Simulation summary

crystal & symmetry & system & method & remark & result & measured \\
\hline
wurtzite SiC & - & - & PBEsol & - & bulk modulus 222 GPa & SiC (zinc blende (3C, beta), F-43m): bulk modulus = 225 GPa (quoted earlier experiment) \\
rhombohedral BaTiO3 & R3m & - & GW (G0W0@LDA) & - & theoretical band gap 3.93 eV & BaTiO3 (P4mm): band gap = 3.3 eV (n-type) \\
B2 RuAl & Pm-3m & - & PBEsol & - & density 8.067 g/cm³; mean distance to the nearest neighbour 2.577 Å; lattice constant a 2.976 Å; mean distance from the Al site to its 8 nearest neighbours 2.577 Å & density = 7.87 g/cm³ (CsCl type (B2), theoretical density), a = 2.992 Å (quoted from Fleischer et al.) \\
SnSb & I4mm & - & r2SCAN & - & phonon-limited resistivity at 300 K 11.1 μΩ cm & SnSb (alloy, R-3m): resistivity = 28 μΩ cm (295 K, four-probe) \\
L12 TiPd3 & - & - & LDA & - & theoretical band gap 0.00 eV & - \\
CdHgTe2 & R3m & - & PBEsol & without LO-TO splitting & highest zone-center phonon frequency 145 cm-1 & - \\
NaCl-type ZnSe & - & - & r2SCAN & - & mean Fermi velocity 4.548 10⁵ m/s; energy relative to the zinc blende structure 321.7 meV/atom & - \\
ordered Mg0.5Zn0.5Se & R-3m & +1% biaxial strain in the (0001) plane & PBE & - & theoretical smallest direct gap 0.553 eV & - \\
N1 Na1 O2 & Imm2 & - & r2SCAN & - & volume 12.8 Å³/atom & volume = 13.00 Å³/atom (30 K, diffraction) \\
defect chalcopyrite ZnIn2Se4 & - & - & PBEsol & - & formation energy -0.56 eV/atom & - \\
Cu1 Ti1 & P4/mmm & on the lattice of TiGa & r2SCAN & doubtful & bulk modulus 89 GPa & - \\
δ′-NbN & P63/mmc & - & PBEsol & - & lattice constant a 2.959 Å; lattice constant c 5.506 Å; density 8.505 g/cm³; mean distance to the nearest neighbour 2.194 Å; shortest distance from Nb to its first shell of neighbours 2.194 Å; longest distance from Nb to its first shell of neighbours 2.194 Å & a = 2.97, c = 5.55 Å (δ'); NbN (δ, cubic, B1 (rock-salt), Fm-3m): density = 8.47 g/cm³ (calculated from X-ray lattice constants) \\
fluorite-type LaH2 & Fm-3m & - & r2SCAN & - & lattice constant a 5.667 Å; density 5.144 g/cm³; mean distance to the nearest neighbour 2.454 Å & a = 5.667 Å (fluorite, X-ray diffraction), density = 5.14 g/cm³ (fcc) \\
Mg6BiAs3 & Cm & - & PET-OMAD-S (machine-learned potential) & - & bulk modulus 45 GPa & - \\
zincblende CdS & F-43m & - & PBE0 & - & theoretical band gap 2.86 eV & band gap = 2.42 eV (sphalerite, 298 K) \\
rutile SnO2 & P42/mnm & +1.5% biaxial strain in the (001) plane & PBEsol & - & strain normal to the (001) plane -0.999 % & - \\